First-principles data

Experiment gives B4C (R-3m) a Young's modulus of 441 GPa (ceramic, hot pressed) and a Poisson's ratio of 0.18. Experiment gives B4C (phase not stated) a shear modulus of 190 GPa (ceramic, 298 K, dense single-phase). With revTPSS, we obtain for B4C (No. 8) an isotropic shear modulus of 197 GPa, an isotropic Young's modulus of 466 GPa and an isotropic Poisson's ratio of 0.179.

In the lab, GaLiO2 (Pna21) shows an electronic permittivity of 3.03 (along a, by spectroscopic ellipsometry). With PBE0, we obtain for GaLiO2 (No. 33) an electronic permittivity of 2.98.

Experiment gives KBr (Fm-3m) a band gap of 7.4 eV. Calculations on NaCl-type KBr (using the r2SCAN-rVV10 relaxed structure) with DD-RSH-CAM with spin-orbit coupling yield a calculated least direct gap of 7.72 eV.

Calculations on Ga2MgS4 (No. 15) with PBE0 yield a calculated least direct gap of 3.91 eV.

Measurements on PbSrO3 (Pnma) find a formation enthalpy of -949.4 kJ/mol (powder, 298.15 K, isoperibol solution calorimetry in 6M HCl). Calculations on orthorhombic PbSrO3 with r²SCANh yield a formation energy of -1.91 eV per atom.

Experiment gives NbI5 (phase not stated) a formation enthalpy of -268.6 kJ/mol (298 K). With rVV10, we obtain for NbI5 (No. 2) a formation energy of -0.43 eV per atom.

As measured, FePS3 (C2/m) has a volume of 19.57 Å³/atom (diffraction). With GGA-PBE, we obtain for FePS3 (No. 12) a volume of 22.5 Å³ per atom.

Experiment gives PtSb2 (Pa-3) a formation enthalpy of -161 kJ/mol, or -0.556 eV per atom (at 298 K, by direct synthesis calorimetry). With r²SCAN-L, we obtain for pyrite-type PtSb2 (Pa-3) a formation energy of -0.45 eV per atom.

As measured, CsI (Pm-3m) has a band gap of 6.2 eV. With HSE, we obtain for CsCl-type CsI (No. 221) (using the r2SCAN-rVV10 relaxed structure) a calculated least direct gap of 5.05 eV.

Experimentally, Mg2SiO4 (Pnma) has a formation enthalpy of -512.9 kcal/mol (forsterite, 298 K). Calculations on α-Mg2SiO4 with vdW-DF3-opt2 yield a formation energy of -3.01 eV per atom.

With vdW-DF-cx, we obtain for MoF5 (No. 12) a calculated band gap of 0.27 eV.

With B3LYP, we obtain for Cu2CsI3 (No. 63) (using the r2SCAN-rVV10 relaxed structure) a calculated least direct gap of 3.59 eV.

In experiments on ThSi (Pnma), the formation enthalpy is -126 kJ/mol (298 K). Calculations on ThSi (No. 62) with BLYP yield a formation energy of -0.55 eV per atom.

When SnSe (Pnma) is measured, the bulk modulus is 31.1 GPa (alpha-SnSe, GeS type, orthorhombic Pnma, synchrotron powder XRD in DAC). Calculations on α-SnSe with rVV10 yield a bulk modulus of 29 GPa.

With PBE+U, we obtain for sursassite Mn2Al3Si3O14H3 a spin moment of Mn of 4.29 μB.

In experiments on PbCl2 (Pnma), the band gap is 4.88 eV (orthorhombic, 298 K). Calculations on cotunnite (PbCl2) (No. 62) with B3LYP yield a calculated band gap of 5.02 eV.

With HSE, we obtain for Cs (No. 229) a magnetic moment of 0.00 μB per atom.

Calculations on CuHgSe2O6 (No. 14) with r²SCAN+rVV10 yield a formation energy of -0.79 eV per atom.

Calculations on Pd(IO3)2 (Pbca) (on the r2SCAN+rVV10 structure) with G₀W₀@PBE yield a calculated least direct gap of 2.55 eV.

Calculations on SnBa2CsS4Cl (No. 14) with B3LYP yield a lattice constant a of 10.139 Å, a lattice constant b of 9.124 Å, a lattice constant c of 13.002 Å and a cell angle β of 91.27 degrees.

Experimentally, In2Zn2S5 (R3m) has a band gap of 2.7 eV (IIIa, 300 K, direct, E perpendicular to c, absorption). Calculations on In2Zn2S5 (No. 160) (using the r2SCAN-rVV10 relaxed structure) with CAM-B3LYP yield a calculated band gap of 3.22 eV.

With PBE+D3, we obtain for VCeO4 (No. 141) a magnetic moment of 0.17 μB per atom.

Experimentally, AlCl3 (C2/m) has a volume of 22.09 Å³/atom (diffraction). Calculations on AlCl3 (No. 12) with r²SCAN+rVV10 yield a volume of 22.1 Å³ per atom.

With rVV10, we obtain for η-carbide-type Ni2Ti4O a spin moment of Ti of 0.12 μB and a spin moment of Ni of 0.11 μB.

As measured, SnAg2BaS4 (I222) has a band gap of 1.77 eV (powder, UV-Vis-NIR diffuse reflectance). With HSE, we obtain for SnAg2BaS4 (No. 23) a calculated band gap of 1.43 eV.

With LAK, we obtain for Bi2Sr2O5 (No. 62) a formation energy of -2.12 eV per atom.

Calculations on Co2FeGa (Fm-3m) with PBE0 yield a spin moment of Co of 1.53 μB and a spin moment of Fe of 3.20 μB.

Calculations on orthorhombic ScGdO3 with B3LYP yield a spin moment of Gd of 6.86 μB.

In experiments on SrSeO4 (P21/c), b = 7.34 Å (single crystal, single-crystal X-ray diffraction, on the paper's own axes). With SCAN, we obtain for monazite-type SrSeO4 a lattice constant a of 6.834 Å, a lattice constant b of 7.318 Å, a lattice constant c of 8.632 Å and a cell angle β of 127.04 degrees.

Experimentally, Ag2KSbS4 (I-42m) has a volume of 25.01 Å³/atom (diffraction). With r²SCANh, we obtain for Ag2KSbS4 (No. 121) a volume of 25.4 Å³ per atom.

With HSE, we obtain for Mo2Bi2O9 (No. 14) (remark: the highest polar mode's) a TO phonon at Γ of 970 cm⁻¹.

When Al3Sc2Y3O12 (Ia-3d) is measured, a = 12.271 Å (garnet). With GGA-PBE, we obtain for Al3Sc2Y3O12 (No. 230) a lattice constant a of 12.422 Å.